Crystal & Symmetry & System & Functional & Remark & Atomic volume [Å³/atom] & experiment \\
\hline
CsNa2VO4 & I-42m, #121 & - & PBEsol & - & 16.6 & - \\
LaPdAl & P-6m2, #187 & - & PET-OMAD-S (machine-learned potential) & doubtful: it relaxed to a cell whose proportions differ from the given one's by over 8% & 22.1 & - \\
ScNiAl2 & Cmcm, #63 & uniaxial [100] strain of +2.4% & PBEsol & - & 15.7 & - \\
Zr3Ge & Pm-3n, #223 & - & optB88-vdW & - & 20.5 & - \\
Cu8Sn & I4/mmm & - & LDA & - & 11.9 & - \\
Nb11W & Cmmm, #65 & - & r2SCAN & - & 17.8 & - \\
Zn7S5SeTe & R3m, #160 & - & PBEsol & - & 20.9 & - \\
ScAlO3 & R-3c, #167 & - & MACE-MPA-0+D3(BJ) (machine-learned potential) & - & 9.4 & ScAlO3 (Pnma): volume = 9.30 Å³/atom (diffraction) \\
Y2ScAlO6 & R-3, #148 & uniaxial [0001] strain of +1.6% & LDA & - & 11.0 & - \\
Sc3Ni2Ag & P4/mmm, #123 & - & PBEsol & - & 16.6 & - \\
CrV2MoN4 & P-3m1, #164 & ε_biax = +2% in the (0001) plane & PET-OMAD-S (machine-learned potential) & - & 8.9 & - \\
W2Ru5Ni & Amm2, #38 & - & HSE12 & - & 13.4 & - \\
AgScSe2 & P3m1, #156 & - & r2SCAN & - & 23.9 & - \\
Fe4CoSn2 & R-3m, #166 & under an applied pressure of 6 GPa & PBEsol & - & 12.9 & - \\
L12 Fe3Ge & - & uniaxial [001] strain of +1% & LDA & - & 11.1 & unstrained Fe3Ge (P63/mmc): volume = 12.21 Å³/atom (diffraction) \\
Mg3PtAg2 & P4/mmm, #123 & - & PBEsol & - & 16.9 & - \\
RuGe4 & P3121, #152 & - & BEEF-vdW & - & 18.1 & - \\
In3Ga2P4As & I-4m2, #119 & under an applied pressure of 6 GPa & PET-OMAD-S+D3(BJ) (machine-learned potential) & - & 21.5 & - \\
Hf5TaSiC3 & P3m1, #156 & - & r2SCAN & - & 15.9 & - \\
ZnCdHg4S2Se4 & Cm & +4.5% biaxial strain in the (100) plane & vdW-DF2 & - & 32.1 & - \\
CoPtFe5 & R3m & - & r2SCAN & - & 12.6 & - \\
MgZnGeO4 & Cm, #8 & - & r2SCAN & - & 11.1 & - \\
Sc4SnSiS2 & I-4m2 & - & SevenNet-0 (machine-learned potential) & - & 20.7 & - \\
NbMo5Ir2 & P-4m2, #115 & - & SevenNet-l3i5 (machine-learned potential) & - & 16.0 & - \\
SnGe2Se3 & P21/m, #11 & - & r2SCAN+rVV10 & - & 25.3 & - \\
Sc4ZrZn5 & P4/mmm, #123 & - & BEEF-vdW & - & 18.9 & - \\
BaSrLaNbO6 & Cm & - & HSE06 & - & 15.5 & - \\
Cu4ZnCdSn2S8 & C2, #5 & ε_biax = -2% in the (001) plane & r2SCAN & - & 20.0 & - \\
InGaAs2 & P3m1, #156 & - & optB88-vdW & - & 26.9 & - \\
MnFe2B4 & Immm & - & r2SCAN+rVV10 & doubtful & 7.8 & - \\
PtCu & Pm-3m & - & PBEsol & - & 13.1 & - \\
C4H10N4O2 & P21/c & - & HSE06+D3 & - & 7.9 & volume = 8.16 Å³/atom (173 K, diffraction) \\